| compound | symmetry | system | expt. | functional | remark | result |
|---|---|---|---|---|---|---|
| ordered Cs2Zn0.5Cd0.5SbH | Pm | -1% uniaxial strain along [001] | - | PBEsol0 | - | calculated band gap 2.6 eV |
| KBe2BO3F2 | R32 | started as C2 | - | rSCAN | doubtful: it includes the strain energy of another functional's geometry | energy relative to the R-3c structure 0.010 meV/atom |
| C8H6S2 | P2_1/c | - | volume = 11.85 Å³/atom (173 K, diffraction) | r2SCAN+D3(BJ) | - | volume 11 Å³ per atom |
| Fe2CoPdNi4 | P4/mmm | - | - | SevenNet-0 (machine-learned potential) | - | lowest optical phonon at the zone centre (negative if imaginary) 83.02 cm⁻¹ |
| RbPbBi | P63mc | +1% biaxial strain in the (11-20) plane | - | DFT (PBEsol) | - | energy relative to the unstrained cell 0.734 meV/atom; mean in-plane stress, positive in tension 0.296 GPa |
| C3Si | Pmma | +4.5% biaxial strain in the (001) plane | - | SevenNet-l3i5 (machine-learned potential) | doubtful: it relaxed to a cell whose proportions differ from the given one's by over 8% | energy relative to the unstrained cell 25.45 meV/atom; mean in-plane stress, positive in tension 11.31 GPa |
| Ge9Sn | I-4 | +1.6% biaxial strain in the (001) plane | Ge0.9Sn0.1 (alloy, Fd-3m): smallest direct gap = 0.53 eV (film, 59 nm, 82 K, photovoltage spectroscopy) | HSE06 hybrid DFT | doubtful | calculated smallest direct gap 0.206 eV |
| ZrNb3Se8 | R-3m | -1.2% biaxial strain in the (0001) plane | - | r2SCAN+rVV10 | - | lattice constant a 7.034 Å; lattice constant c 19.38 Å; density 6.011 g/cm³; mean distance to the nearest neighbour 2.609 Å; shortest distance from Se to its first shell of neighbours 2.604 Å; longest distance from Se to its first shell of neighbours 2.654 Å |